First-principles data

* AuAgBr6 in R-3: DFT-HSE06 volume per atom 30 A^3/atom
* Zr2SSeTe2 in P3m1: optB88-vdW volume per atom 28 A^3/atom
* Co2SbAsTe2 in P21: r2SCAN+rVV10 volume per atom 19 A^3/atom
* NbZrCN in R3m: DFT-r2SCAN volume per atom 12 A^3/atom
* TiSTe in P-6m2, at 4.5 GPa: rVV10 volume per atom 21 A^3/atom
* NaCl-type CdS: BLYP volume per atom 22 A^3/atom; vs lab value: CdS (F-43m): volume 24.81 Å³/atom (diffraction)
* Y2ZrScP2 in Immm: DFT-HSE06 volume per atom 21 A^3/atom
* GaAl2Sb3 in I-4m2, at 1.5 GPa: sX-LDA volume per atom 27 A^3/atom
* Ag6N2O6SeS in R3: r2SCAN+D3(BJ) volume per atom 14 A^3/atom
* Cu3C in P6322: DFT (LDA) volume per atom 10 A^3/atom
* MgCd2ZnSO3 in Pm, -0.8% uniaxial strain along [010]: DFT-r2SCAN volume per atom 16 A^3/atom
* FeS in P4/nmm: r2SCAN+D3(BJ) volume per atom 16 A^3/atom; vs lab value: volume 16.98 Å³/atom (diffraction)